When a (001)-oriented perovskite LuGaO3 surface is calculated with r2SCAN meta-GGA, the surface energy is 1.61 J/m2.
We ran r²SCAN+rVV10 on BaTi5O11 in P21/c and found that its density is 4.60 g/cm³, its energy above competing phases is 2 meV/atom and its cohesive energy is 6.85 eV/atom. Measurements on BaTi5O11 (P21/c) find a density of 4.58 g/cm³ (monoclinic, calculated from X-ray cell).
When a (110)-oriented ZrTi7Nb8Sb8O48 surface in P1 is calculated with r2SCAN meta-GGA, the surface energy is 0.88 J/m2.
We ran r²SCANh on arsenopyrite-type IrN2 and found that its volume is 9.1 Å³/atom.
We ran r²SCAN+rVV10 on Li3BaAg in P21/m (remark: the magnetic order is undecided) and found that its largest atomic moment is 0.09 μB, its magnetisation is 0.04 T and its size of the spin polarisation at Fermi level is 5 %.
We ran r²SCAN+rVV10 on Gd2SiO5 in P21/c and found that its volume is 12.8 Å³/atom.
We ran the study of adsorption in HSE06+D4 (starting from r²SCAN's structures) on a (10-110)-oriented HfZr4C5 surface in R-3m and found that its adsorption energy of H by HSE06+D4 is -0.81 eV, its adsorption energy of OH by HSE06+D4 is -0.006 eV and its adsorption energy of H less that of OH by HSE06+D4 is -0.81 eV.
When GeSi7 in I-43m is calculated with HSE06 hybrid DFT, the computed band gap is 1.10 eV.
We ran r2SCAN meta-GGA on a (001)-oriented PdZnIn surface in Cmcm and found that its work function is 4.22 eV.
We ran r2SCAN meta-GGA on Pd5Al3 in Pbam and found that its density is 8.91 g/cm³, its energy above competing phases is 0 meV/atom, its cohesive energy is 4.76 eV/atom and its states at Fermi level is 0.35 per eV per atom. When Pd5Al3 (Pbam) is measured, the density is 9.073 g/cm³ (X-ray).
When rhombohedral Al4C3 is calculated with r²SCAN+rVV10, the volume is 11.4 Å³/atom. When it is measured, the volume is 11.42 Å³/atom (diffraction).
We ran r2SCAN meta-GGA on Sc35InSb18P18 in P3m1 and found that its bulk modulus is 84 GPa.
We ran r2SCAN meta-GGA on wurtzite LiBr in P63mc and found that its formation energy is -1.74 eV/atom. Measurements on LiBr (Fm-3m) find a formation enthalpy of -350.2 kJ/mol (298 K).
When the (11-20) surface of Ca4Mg3 in R-3 is calculated with r2SCAN meta-GGA, the work function is 2.85 eV.
When B in an interstitial position in Cu7Ge in Fm-3m is calculated with r2SCAN meta-GGA, the volume that one added B atom takes up is 10.6 Å³ and the change of the cell's net moment with one B atom added is 0.00 μB.
We ran HSE06 hybrid DFT on RuTe7Se32 in P1 and found that its computed band gap is 0.74 eV.
When HgCdTe2 in P-4m2 is calculated with HSE06 hybrid DFT, the computed band gap is 0.72 eV.
When Ho8Cr7TeO32 in I222 is calculated with r²SCAN+U, the bulk modulus is 142 GPa.
When a (310)-oriented Na2SnSe3 surface in Cc is calculated with r²SCAN+rVV10, the surface energy is 0.38 J/m2.
When MgGa2SnN4 in Pc is calculated with r²SCAN+rVV10, the bulk modulus is 166 GPa.
We ran r²SCAN+U on MgNiGeO4 in Pnma and found that its density is 4.82 g/cm³ and its energy above competing phases is 32 meV/atom.
We ran the study of doping limits (r²SCAN, against HSE06's band edges) on CuIn2Se3I in Cm and found that its n-type doping limit below the conduction-band bottom is 0.01 eV and its p-type doping limit above the valence-band top is -0.02 eV.
When U2V2O11 in P21/c is calculated with r2SCAN meta-GGA, the volume is 16.1 Å³/atom. Measurements on it find a volume of 15.70 Å³/atom (diffraction).
We ran r2SCAN meta-GGA on Ni5SiS2 in I4/mmm and found that its shear modulus is 37 GPa and its Young's modulus is 88 GPa.
When thortveitite (Sc2Si2O7) in C2/m is calculated with r2SCAN meta-GGA, the density is 3.39 g/cm³, the energy above competing phases is -31 meV/atom and the cohesive energy is 6.83 eV/atom. When it is measured, the density is 3.39 g/cm³.
When HgBeS2 in I-42d is calculated with an optimally tuned hybrid with spin-orbit coupling, the computed band gap is 2.80 eV.
We ran HSE06 hybrid DFT on RhNbO4 in I41md and found that its computed least direct gap is 2.52 eV and its computed band gap with spin-orbit coupling is 2.51 eV.
We ran r2SCAN meta-GGA on RhAsPo in P213 and found that its density is 10.15 g/cm³ and its cohesive energy is 3.87 eV/atom.
When ScSe2S in Cmcm is calculated with HSE06 hybrid DFT, the computed band gap is 0.00 eV.
We ran r2SCAN meta-GGA on AgZn3InS5 in P1 and found that its computed least direct gap is 1.73 eV.
When Bi2(SeO3)3 in P21/c is calculated with HSE06 hybrid DFT, the magnetic moment is 0.00 μB/atom.
When a (11-23)-oriented Hf2Ta2Al3 surface in P6/mmm is calculated with r2SCAN meta-GGA, the work function is 3.95 eV.